DFT results

formula	space group	system	method	theoretical band gap [eV]	observed
zinc blende CdS	No. 216	-	GW (G0W0@PBE)	2.0	band gap 2.4 eV (sphalerite)
wurtzite BN	-	shear strain of +2.25% between the [11-20] and [0001] directions	DFT-PBEsol	4.9	unstrained BN (hexagonal, P63/mmc): band gap 5.9 eV (direct)
B1 Ga1 P2	No. 115	-	DFT-PBEsol	0.2	-
wurtzite AlN	-	ε<sub>biax</sub> = +2% in the (0001) plane	DFT-PBE	3.7	unstrained AlN (2H, P63mc): band gap 6.2 eV (300 K)
Nb1 Pt1	No. 194	in the NbCu lattice	PW91	0.0	unstrained Nb1 Pt1 (phase not stated): band gap 0 eV (a metal, no gap)
O2 Rh1	No. 136	at 3 gigapascals	DFT (r2SCAN)	0.0	-
zinc blende InP	-	-	GW (G0W0@LDA)	1.3	band gap 1.34 eV (298 K)
Cd1 Se2 Te1 Zn2	No. 156	-	PBE+D3(BJ)	0.6	-
spinel CdAl<sub>2</sub>O<sub>4</sub>	No. 227	-	DFT-PBEsol	2.7	-
rock salt SrTe	No. 225	-	DFT (r2SCAN)	2.2	smallest direct gap 3.6 eV (optical spectroscopy)
C3 Si2 Ti1	No. 156	-	GW (G0W0@PBE)	1.6	-
N4 Ta3 V1	No. 187	-	WC	0.0	-
C2 Hf1 Si1	No. 160	-	DFT-PBE	1.2	-
hexagonal close-packed Re	-	at 6 gigapascals	DFT-PBE	0.0	Re (P63/mmc) at ambient pressure: band gap 0 eV (a metal, no gap)
half-Heusler LiAlSi	-	-	hybrid DFT (HSE06)	0.5	-
ordered Hf<sub>0.5</sub>Ti<sub>0.5</sub>NiSn	No. 115	-	DFT-PBEsol	0.4	-